Computed values

| crystal | space group | system | theory | remark | est. Ce(III) 5d-to-4f transition energy in emission [eV] |
|---|---|---|---|---|---|
| Ba5(BO3)3Br | C2221 | - | an estimate of Ce³⁺'s light (r2SCAN+U ΔSCF and a learned potential's force constants, scaled to measurement) | - | 2.95 |
| Rb2CaH4 | I4/mmm | - | an estimate of Ce³⁺'s light (r2SCAN+U ΔSCF and a learned potential's force constants, scaled to measurement) | - | 1.89 |
| CaLaAlHfO6 | P21, #4 | - | an estimate of Ce³⁺'s light (r2SCAN+U ΔSCF and a learned potential's force constants, scaled to measurement) | - | 3.78 |
| Sr2Ca3Si2N6 | C2/m | - | an estimate of Ce³⁺'s light (r2SCAN+U ΔSCF and a learned potential's force constants, scaled to measurement) | in a strongly distorted host | 1.64 |
| SrAl12O19 | P63/mmc, #194 | - | an estimate of Ce³⁺'s light (PBEsol ΔSCF and a learned potential's force constants, scaled to measurement) | - | 4.45 |
| CaHf7O15 | P1, #1 | - | an estimate of Ce³⁺'s light (PBEsol ΔSCF and a learned potential's force constants, scaled to measurement) | - | 2.61 |
| SrHfSiO5 | C2/c | - | an estimate of Ce³⁺'s light (r2SCAN+U ΔSCF and a learned potential's force constants, scaled to measurement) | - | 3.39 |
| calcium ferrite-type SrSc2O4 | - | - | an estimate of Ce³⁺'s light (r2SCAN+U ΔSCF and a learned potential's force constants, scaled to measurement) | - | 2.45 |
| NaBa2La(CN2)4 | P422, #89 | - | an estimate of Ce³⁺'s light (PBEsol ΔSCF and a learned potential's force constants, scaled to measurement) | - | 1.96 |
| LiBaGa2AlN4 | P42/m, #84 | - | an estimate of Ce³⁺'s light (r2SCAN+U ΔSCF and a learned potential's force constants, scaled to measurement) | - | 2.06 |
| RbBa2Sr2Ca2H5S4 | Ccce, #68 | - | an estimate of Ce³⁺'s light (PBEsol ΔSCF and a learned potential's force constants, scaled to measurement) | - | 1.61 |
| Na2Gd2HfSi3O12 | Ibca, #73 | site: Gd1 | an estimate of Ce³⁺'s light (r2SCAN+U ΔSCF and a learned potential's force constants, scaled to measurement) | - | 2.72 |
| Sr3YScO6 | R-3c, #167 | - | an estimate of Ce³⁺'s light (r2SCAN+U ΔSCF and a learned potential's force constants, scaled to measurement) | - | 1.82 |
| BaCaSiO4 | P3 | - | an estimate of Ce³⁺'s light (r2SCAN+U ΔSCF and a learned potential's force constants, scaled to measurement) | in a strongly distorted host | 2.98 |
| Sr2AlSi2O6N | P-421m | - | an estimate of Ce³⁺'s light (PBEsol ΔSCF and a learned potential's force constants, scaled to measurement) | - | 3.62 |
| BaSr2SiO5 | I4/mcm, #140 | - | an estimate of Ce³⁺'s light (r2SCAN+U ΔSCF and a learned potential's force constants, scaled to measurement) | - | 2.43 |
| LiBaAl3N4 | P-1, #2 | - | an estimate of Ce³⁺'s light (r2SCAN+U ΔSCF and a learned potential's force constants, scaled to measurement) | - | 2.21 |
| SrAlSiN3 | Cc, #9 | - | an estimate of Ce³⁺'s light (PBEsol ΔSCF and a learned potential's force constants, scaled to measurement) | - | 2.50 |
| K3GdBr6 | P21/c | - | an estimate of Ce³⁺'s light (PBEsol ΔSCF and a learned potential's force constants, scaled to measurement) | - | 3.51 |
| Na3LaH2O2 | I4/mmm, #139 | - | an estimate of Ce³⁺'s light (r2SCAN+U ΔSCF and a learned potential's force constants, scaled to measurement) | - | 1.95 |
| CaZn(CO3)2 | P-4n2, #118 | - | an estimate of Ce³⁺'s light (PBEsol ΔSCF and a learned potential's force constants, scaled to measurement) | - | 3.10 |
| Rb3GdSc2O6 | P6322, #182 | - | an estimate of Ce³⁺'s light (PBEsol ΔSCF and a learned potential's force constants, scaled to measurement) | - | 1.86 |
| BaLuGaSe4 | Pnma, #62 | - | an estimate of Ce³⁺'s light (r2SCAN+U ΔSCF and a learned potential's force constants, scaled to measurement) | - | 2.42 |
| Ba2HfO4 | I4/mmm, #139 | - | an estimate of Ce³⁺'s light (r2SCAN+U ΔSCF and a learned potential's force constants, scaled to measurement) | - | 3.17 |
| KYSiS4 | P21, #4 | - | an estimate of Ce³⁺'s light (PBEsol ΔSCF and a learned potential's force constants, scaled to measurement) | - | 2.61 |
| Sr2YGa2S6F | P-421m | - | an estimate of Ce³⁺'s light (r2SCAN+U ΔSCF and a learned potential's force constants, scaled to measurement) | in a strongly distorted host | 2.54 |
| LaGdO3 | Pnma, #62 | - | an estimate of Ce³⁺'s light (PBEsol ΔSCF and a learned potential's force constants, scaled to measurement) | - | 3.43 |
| Sr3Lu2Si3O12 | Ia-3d, #230 | site: Sr | an estimate of Ce³⁺'s light (r2SCAN+U ΔSCF and a learned potential's force constants, scaled to measurement) | - | 2.26 |
| Li4Ba2CaSi2N6 | C2/m | - | an estimate of Ce³⁺'s light (r2SCAN+U ΔSCF and a learned potential's force constants, scaled to measurement) | - | 1.93 |
| GdAlO3 | Pnma, #62 | - | an estimate of Ce³⁺'s light (r2SCAN+U ΔSCF and a learned potential's force constants, scaled to measurement) | in a strongly distorted host | 3.07 |
| CaCdW2O8 | C2/m | - | an estimate of Ce³⁺'s light (r2SCAN+U ΔSCF and a learned potential's force constants, scaled to measurement) | - | 3.07 |
| Ca3Al2Hf2SiO12 | I4122, #98 | site: Ca2 | an estimate of Ce³⁺'s light (PBEsol ΔSCF and a learned potential's force constants, scaled to measurement) | - | 2.76 |